crystal & space group & functional & result & expt. \\
\hline
ScRh3 & Pm-3m & r²SCAN & volume per atom 15 Å³/atom & volume 14.81 Å³/atom (diffraction) \\
monoclinic lutetium magnesium zirconium nitride (Lu$_{3}$MgZrN$_{5}$) & No. 8 & r²SCAN & mass per unit volume 9.36 g/cc; energy relative to the most stable decomposition products 22 meV atom⁻¹; cohesive energy 6.30 eV atom⁻¹ & - \\